DFT results

Formula & Symmetry & Case & experiment & Theory & Remark & Result \\
\hline
MnFe$_{2}$Ni & No. 166 & (11$\bar{2}$0) slab, d$_{slab}$ = 3.6 Å & - & HISS & - & mean density of states in a window of roughly ±0.2 eV centred on E$_{F}$ 0.183 states/eV per atom; spin polarisation in the vicinity of the Fermi level 15.80 %; highest spin magnetic moment among all atomic sites 4.163 Bohr magnetons \\
MgCdSi$_{2}$P$_{4}$ & No. 82 & B$_{Si}$ (site 1 of 2), site fraction 1/8 & - & N12 & - & substitutional energy 1.66 eV \\
In$_{2}$Ga$_{6}$Se$_{7}$S & No. 156 & Cl$_{Se}$ (site 3 of 7), site fraction 1/21 & - & rVV10 & doubtful & net magnetic moment of the simulation cell (spin only) 0.341 Bohr magnetons; highest spin magnetic moment among all atomic sites 0.028 Bohr magnetons \\
SnSb4Se7 & P-3m1 & Ge substituting for Sn, 1 in 4 & - & DFT-HSE06 & - & theoretical largest spacing between adjacent energy levels near the Fermi level 0.364 eV; theoretical occupied-unoccupied gap 0.364 eV \\
HfFeZn$_{4}$ & No. 216 & Ta$_{Hf}$, site fraction 1/4 & - & DFT-HSE06 & doubtful: the moment doesn't fit the electron count, so bands are partly filled on this k-mesh & theoretical occupied-unoccupied gap 0.000 eV; net magnetic moment of the simulation cell (spin only) 7.75 Bohr magnetons; highest spin magnetic moment among all atomic sites 3.068 Bohr magnetons \\
Zr$_{4}$CoPd & No. 124 & (101) slab, d$_{slab}$ = 8.2 Å & - & PET-OMat-S (machine-learned potential) & - & surface energy σ 1.57 J/m2 \\
Co4NiAl5 & P4/mmm & (110) surface, 6.0 Å film & - & DFT-HSE06 & doubtful: it includes the strain energy of another functional's geometry & surface energy σ 2.31 J/m2 \\
SnGe$_{7}$C$_{2}$ & No. 119 & (100) slab, d$_{slab}$ = 3.7 Å & - & DFT-HSE06 & doubtful: it includes the strain energy of another functional's geometry & surface energy σ 0.65 J/m2 \\
RaO (radium oxide) & - & slab cut parallel to the (11$\bar{2}$0) plane, roughly 12 Å in thickness, outermost Ra sites occupied by Ba & - & DFT-PBEsol & - & theoretical smallest valence-to-conduction band gap at the same k-point 1.397 eV \\
ScV$_{2}$B$_{6}$ & No. 191 & Nb$_{V}$, site fraction 1/12 & - & DFT-HSE06 & - & mean density of states in a window of roughly ±0.4 eV centred on E$_{F}$ 0.241 states/eV per atom \\
SrAu2In & P63/mmc & (10-10) surface, 12.4 Å film & - & r2SCAN+SOC & - & mean density of states in a window of roughly ±0.2 eV centred on E$_{F}$ 0.459 states/eV per atom \\
SrCu$_{2}$In$_{5}$ & No. 12 & (001) slab, d$_{slab}$ = 12.1 Å & - & DFT (LDA) & - & mean density of states in a window of roughly ±0.2 eV centred on E$_{F}$ 0.395 states/eV per atom \\
InAl$_{2}$P$_{2}$As & No. 186 & - & - & LAK & - & theoretical energy gap 1.50 eV \\
ZrW$_{6}$B$_{7}$ & No. 15 & long dopant–dopant distance & - & vdW-DF & - & mean density of states in a window of roughly ±0.4 eV centred on E$_{F}$ 0.364 states/eV per atom \\
RuCuAl$_{3}$ & No. 107 & Ni$_{Ru}$, site fraction 1/5 & - & DFT-PBEsol & - & substitutional energy 0.80 eV \\
Mg2GeO4 & Fd-3m & - & volume = 10.01 Å³/atom (diffraction) & AM05 & - & atomic volume 10.1 Å3/atom \\
SrPtO$_{3}$ & No. 148 & (11$\bar{2}$0) slab, d$_{slab}$ = 11.1 Å & - & DFT-HSE06 & - & electron affinity 3.41 eV \\
CoCuInBi & No. 26 & (010) slab, d$_{slab}$ = 16.4 Å & - & DFT-HSE06 & - & mean density of states in a window of roughly ±0.2 eV centred on E$_{F}$ 0.468 states/eV per atom \\
Ge$_{3}$Si & No. 6 & - & - & DFT-HSE06 & - & theoretical largest spacing between adjacent energy levels near the Fermi level 0.892 eV; theoretical occupied-unoccupied gap 0.892 eV \\
β′-MoO3 & P21/c & Ag substituting for Mo (site 1 of 2), 1 in 8 & - & DFT-r2SCAN & - & net magnetic moment of the simulation cell (spin only) 3 Bohr magnetons; highest spin magnetic moment among all atomic sites 1.196 Bohr magnetons \\
GeBrAt & No. 156 & Se$_{At}$, site fraction 1/9 & - & rev-vdW-DF2 & - & substitutional energy 1.00 eV \\
YHBrI & P63mc & sheet, 4 layers & - & HSE06+D3 & - & cleavage energy E$_{cl}$ 0.18 J/m2 \\
Ba$_{2}$ZrTaO$_{6}$ & No. 225 & - & - & DFT-PBEsol & - & polycrystalline transverse sound velocity 3.509 km/s; elastic Debye temperature θ$_{D}$ 482.0 K \\
Au$_{2}$PdSn & No. 119 & - & - & DFT-r2SCAN & - & E$_{f}$ -0.17 eV/atom \\
CuGa$_{2}$Te$_{4}$ & No. 121 & (101) slab, d$_{slab}$ = 5.2 Å & - & DFT-HSE06 & - & mean density of states in a window of roughly ±0.2 eV centred on E$_{F}$ 0.916 states/eV per atom \\
InGaSSe & - & Pb substituting for Ga in a sheet, 1 in 9 & - & DFT-PBEsol & doubtful & work function 5.14 eV \\
CdAl$_{2}$SnO$_{6}$ & No. 146 & neutral V$_{Cd}$, 40-site supercell & - & TASK & - & theoretical largest spacing between adjacent energy levels near the Fermi level 3.617 eV; theoretical occupied-unoccupied gap 0.060 eV \\
Hf$_{3}$ZrBi$_{2}$As$_{2}$ & No. 156 & (11$\bar{2}$0) slab, d$_{slab}$ = 9.8 Å & - & WC & doubtful: it includes the strain energy of another functional's geometry & surface energy σ 1.56 J/m2 \\
Ag$_{3}$In$_{2}$Sn$_{2}$ & No. 12 & (001) slab, d$_{slab}$ = 9.6 Å & - & PET-MAD-S 1.6 (machine-learned potential) & - & surface energy σ 0.46 J/m2 \\
HfTa$_{2}$NbN$_{4}$ & No. 156 & (11$\bar{2}$0) slab, d$_{slab}$ = 7.5 Å & - & DFT-PBEsol & - & mean density of states in a window of roughly ±0.2 eV centred on E$_{F}$ 0.608 states/eV per atom \\
IrCo$_{2}$Ni$_{2}$Al$_{5}$ & No. 99 & - & - & MVS & - & mean density of states in a window of roughly ±0.2 eV centred on E$_{F}$ 0.315 states/eV per atom; spin polarisation in the vicinity of the Fermi level 20.10 %; highest spin magnetic moment among all atomic sites 0.824 Bohr magnetons \\
Pt$_{3}$In & No. 12 & neutral N$_{i}$, 32-site supercell & - & DFT-HSE06 & - & mean density of states in a window of roughly ±0.4 eV centred on E$_{F}$ 0.391 states/eV per atom \\